Calculated properties

## B$_{6}$CaNi$_{12}$ (space group R$\bar{3}$m, rhombohedral)
r²SCAN results
CIE L*: 79
redness (a*): 1
b* value: 6
C* (CIELAB color): 6

## AgCa$_{3}$In$_{3}$Sn$_{2}$ (space group P$\bar{6}$2m, hexagonal)
r²SCAN results
electric field gradient V$_{zz}$ at Ca: -0.91 ×10²¹ V/m²
asymmetry parameter η of the Ca EFG tensor: 0.52
unsigned quadrupole coupling constant (QCC) of Ca: 0.894 MHz
Ca NQR frequency ν$_{NQR}$ (highest line): 0.186 MHz
electric field gradient V$_{zz}$ at Ag: -1.75 ×10²¹ V/m²
asymmetry parameter η of the Ag EFG tensor: 0.00

## Ca4AlP (space group P2/c)
r²SCAN results
Al 3p PDOS per atom integrated over occupied states: 3.9
band center ε_3p − E$_{F}$ of occupied Al states: -0.77 eV
P 3p PDOS per atom integrated over occupied states: 5.0
band center ε_3p − E$_{F}$ of occupied P states: -2.51 eV

## kanonaite (AlMnO$_{5}$Si)
HSE06 results
theoretical band gap E$_{g}$: 3.89 eV

## CNiTi$_{3}$ (space group Cmcm, orthorhombic)
r²SCAN results
C44: 79.6 GPa
C55: 93.5 GPa
C66: 89.6 GPa

## Ag$_{2}$Mo$_{2}$O$_{7}$ (space group C2/m, monoclinic)
r²SCAN results
r²SCAN bandgap excluding SOC: 2.19 eV
measured: Ag2Mo2O7 (P-1): band gap = 2.63 eV (diffuse reflectance)

## CaNaO$_{12}$S$_{3}$Y (space group R3c, rhombohedral)
r²SCAN results
electric field gradient V$_{zz}$ at Na: -0.51 ×10²¹ V/m²
asymmetry parameter η of the Na EFG tensor: 0.00
unsigned quadrupole coupling constant (QCC) of Na: 1.28 MHz
Na NQR frequency ν$_{NQR}$ (highest line): 0.640 MHz
electric field gradient V$_{zz}$ at Ca: 0.028 ×10²¹ V/m²
asymmetry parameter η of the Ca EFG tensor: 0.00

## Ag4Bi3InS8 (space group R-3m)
r²SCAN results
formation energy from the elements: -0.36 eV per atom